Computed values

[r2SCAN+rVV10] Ti₃WNi₂ in #123: atomic volume = 14 Å3/atom
[r²SCAN] Mg2PbSe2Te in Cmc21: atomic volume = 32 Å3/atom
[PBEsol] SrGaAlSe₄ in #125: atomic volume = 26 Å3/atom
[r²SCAN] Ba2C2Cl in C2/c: atomic volume = 26 Å3/atom
[PBEsol] Hf₃CoGe₂ in #62: atomic volume = 17 Å3/atom
[SevenNet-l3i5 (machine-learned potential)] Co4IrAl5 in C2/m: atomic volume = 12 Å3/atom
[r²SCAN] cubic Cs₂AgFeCl₆ (remark: not the ground state): atomic volume = 27 Å3/atom
[PET-OMAD-S (machine-learned potential)] V4C2PS in P-6m2: atomic volume = 11 Å3/atom
[r²SCAN] La₄AsN₃ in #221: atomic volume = 22 Å3/atom
[PET-OMAD-S (machine-learned potential)] Pb₃ZnSTeSe₂ in #38: atomic volume = 29 Å3/atom
[r²SCAN] Ba₂SrTi₂O₇ in #65: atomic volume = 14 Å3/atom
[r2SCAN+rVV10] ZrCuGa in #62: atomic volume = 16 Å3/atom
[GFN1-xTB (tight binding)] LiAgCu₁₆ in #12: atomic volume = 14 Å3/atom
[PBEsol] wurtzite ZnS: atomic volume = 19 Å3/atom [lab value: volume = 19.81 Å³/atom (diffraction)]
[r²SCAN] Nb₃WCo₂ in #123: atomic volume = 15 Å3/atom
[PBEsol+D3] K₂TeBr₄ in #139: atomic volume = 34 Å3/atom
[r²SCAN] AuCu₃ in #139: atomic volume = 13 Å3/atom [lab value: AuCu3 (Pm-3m): volume = 13.08 Å³/atom (diffraction)]
[SevenNet-l3i5 (machine-learned potential)] CrNi₅ in #123: atomic volume = 11 Å3/atom
[rVV10] W2Mo3S10 in Cm: atomic volume = 19 Å3/atom
[PET-MAD-S 1.6 (machine-learned potential)] Cu₄Li₃ in #12: atomic volume = 12 Å3/atom
[r²SCAN] Zr₆CN₂ in #162: atomic volume = 17 Å3/atom
[PBEsol] WCo₂Pt in #123: atomic volume = 12 Å3/atom
[PBEsol] ordered Sn₀.₂₅Ge₀.₅Si₀.₂₅Te₁.₂₅S₀.₇₅ in #1: atomic volume = 30 Å3/atom
[SOGGA] VRu₅ in #1: atomic volume = 13 Å3/atom
[PBEsol] WNi₅PtCu₅ in #8: atomic volume = 12 Å3/atom
[PET-MAD-S 1.6 (machine-learned potential)] TiTa2W4 in C2/m: atomic volume = 17 Å3/atom
[r²SCAN] Pb8SeS5Te2 in Fmm2: atomic volume = 29 Å3/atom
[rVV10] ordered MoSe₀.₅Te₁.₅ in #6: atomic volume = 26 Å3/atom
[r2SCAN+rVV10] ordered Ga₀.₄Al₀.₆P₀.₂As₀.₈ in #160: atomic volume = 22 Å3/atom
[PET-MAD-S 1.6 (machine-learned potential)] PbCd₃SeS₃ in #8: atomic volume = 27 Å3/atom
[SevenNet-0 (machine-learned potential)] sinoite (Si₂N₂O): atomic volume = 12 Å3/atom [lab value: volume = 11.76 Å³/atom (diffraction)]
[MACE-MPA-0 (machine-learned potential)] Fe₅Ni in #12 (remark: not the ground state): atomic volume = 12 Å3/atom